Simulation summary

HSE06@PBE gives a nanosheet of magnesium iodide an IP of 7.0 eV.

GGA-PBE gives CaPbTi2O6 (P4/mmm) (at 2 GPa) a theoretical direct gap Eg,dir of 1.601 eV.

In experiments on unstrained AlPO4 (phase not stated), the optical gap is 8.1 eV. HSE06@PBE gives berlinite (aluminium phosphate) (P3221) (uniaxially strained by -1.5% along [11-20]) a theoretical E_gap of 7.6 eV.

GGA-PBEsol gives NbFeB (P-62m) (remark: doubtful) a largest atomic spin magnetic moment of 0.004 μB.

GGA-PBEsol predicts that AlInO3 (Cm) has a cell volume per atom of 11 Å³ per atom.

CHGNet 0.3.0 (machine-learned potential) predicts that cubic cesium lead tribromide (+2% strain along [110], no Poisson relaxation) (remark: without LO-TO splitting) has a highest optical phonon frequency at Γ of 93 cm⁻¹.

MACE-MPA-0 (machine-learned potential) predicts that BiNbO6Sr2 (Pmm2) has a cell volume per atom of 18 Å³ per atom.

PET-OMAD-S (machine-learned potential) predicts that N5Nb3Zr2 (R-3m) has a second-order elastic constant C44 of 189.0 GPa, a VRH Poisson's ratio of 0.293, a polycrystalline longitudinal sound velocity of 7.327 km s⁻¹, a polycrystalline transverse sound velocity of 3.966 km s⁻¹ and a θD from elastic constants of 593.0 K.

LDA predicts that antifluorite Na2S (Fm-3m) (-1.6% biaxial strain in the (001) plane) has an energy difference ΔE with respect to the unstrained lattice of 2.477 meV per atom and a half-trace of the in-plane stress tensor (compression negative) of -1.121 GPa.

LDA predicts that ZnZr2 (I4/mmm) (in the AuZr2 lattice) has a frequency of the lowest Γ-point optical mode (negative values denote imaginary frequencies) of 134.9 cm⁻¹.

GGA-PBE predicts that FeNiPdPt (P2/m) has a DOS within ~0.2 eV of EF of 1.119 states/eV per atom, a Fermi velocity averaged over the Fermi surface of 2.814 10⁵ m/s, a spin polarization ratio near the Fermi energy of -66.84 % and a largest atomic spin magnetic moment of 3.171 μB.

PET-MAD-S 1.6 (machine-learned potential) predicts that cadmium indium telluride (Ama2) has a total-energy difference E − E(ordered I-4) of 14.66 meV per atom.

HSEsol gives HfS4Ti (P-3m1) a theoretical direct gap Eg,dir of 1.098 eV.

GGA-PBEsol gives LaScAl2O6 (I-42m) a mh* (harmonic average over directions) of 1.014 m₀.

MACE-MPA-0 (machine-learned potential) gives indium bismuthide (Immm) (uniaxially strained by +1% along [100]) an energy difference ΔE with respect to the unstrained lattice of 0.428 meV per atom and a uniaxial stress (tension positive) of 0.437 GPa.

revPBE gives In4AlN3Sb2 (R3m) an E_f of -0.1 eV/atom.

GGA-PBEsol predicts that Al6NbTa (P4/mmm) (+1% isotropic strain within the (001) plane) has a DOS within ~0.2 eV of EF of 0.136 states/eV per atom, an energy difference ΔE with respect to the unstrained lattice of 3.104 meV per atom and a half-trace of the in-plane stress tensor (compression negative) of 3.225 GPa.

LDA gives HgNa2O2 (I4/mmm) (remark: doubtful) a frequency of the lowest Γ-point optical mode (negative values denote imaginary frequencies) of 124.7 cm⁻¹.

In experiments on BGeLiO4 (I-4), a = 4.508 Å (powder XRD). r²SCAN predicts that BGeLiO4 (I-4) has a unit-cell edge length a of 4.496 angstrom, a unit-cell edge length c of 6.908 angstrom, a volumetric mass density of 3.671 g/cc and a mean NN distance of 1.587 angstrom.

HSEsol predicts that In3AlAs4 (P3m1) has a theoretical E_gap of 0.8 eV.

HSEsol predicts that a nanosheet of Ge2SSe3 (in the Sn2SSe3 lattice) has an E_vac − E_CBM of 6.0 eV.

SevenNet-0 (machine-learned potential) gives Ba2O6SnTi (P4/mmm) (uniaxially strained by -2.4% along [001]) an energy difference ΔE with respect to the unstrained lattice of 5.795 meV per atom and a uniaxial stress (tension positive) of -5.755 GPa.

SevenNet-l3i5 (machine-learned potential) gives Ta2NbN3 (R32) a second-order elastic constant C44 of 184.8 GPa, a VRH Poisson's ratio of 0.258, a polycrystalline longitudinal sound velocity of 6.885 km s⁻¹, a polycrystalline transverse sound velocity of 3.931 km s⁻¹ and a θD from elastic constants of 584.8 K.

GGA-PBE gives W2MoO9 (Cmmm) (+2.25% biaxial strain in the (001) plane, other dimensions held) (remark: doubtful) an energy difference ΔE with respect to the unstrained lattice of 19.61 meV per atom.

GGA-PBE gives Sr2HfPbO6 (Fm-3m) an average electron effective mass of 0.32 m₀.

When InN (P63mc) is measured, the density is 6.88 g/cm³ and a = 3.544 Å (wurtzite, 300 K). GGA-PBE predicts that indium(III) nitride has a volumetric mass density of 6.658 g/cc, a mean NN distance of 2.183 angstrom, a unit-cell edge length a of 3.581 angstrom, a unit-cell edge length c of 5.788 angstrom and a mean distance between the indium site and the 4 closest atoms of 2.185 angstrom.

r2SCAN+SOC gives Mo2NbTa2W (Cmm2) (+1% isotropic strain within the (100) plane) a DOS within ~0.2 eV of EF of 0.696 states/eV per atom.

r²SCAN predicts that RbLiTaNbO6 (R3) (on the lattice of KLiTaNbO6) has a theoretical E_gap of 3.3 eV.

In experiments on unstrained CdTe (F-43m), the volume is 34.01 Å³/atom (diffraction). SevenNet-0 (machine-learned potential) predicts that wurtzite cadmium telluride (uniaxially strained by -0.5% along [1-100]) has a cell volume per atom of 36 Å³ per atom.

GGA-PBEsol predicts that Ga4N6ScY (Cm) has an average electron effective mass of 0.47 m₀.

When SiO2 (P3221) is measured, the volume is 12.58 Å³/atom (diffraction). GGA-PBE gives alpha-quartz silicon dioxide (P3221) a cell volume per atom of 13 Å³ per atom.

CHGNet 0.3.0 (machine-learned potential) predicts that VN (P63mc) (remark: doubtful: it relaxed to a cell whose proportions differ from the given one's by over 8%) has an energy relative to the WC-type phase of 217.7 meV per atom.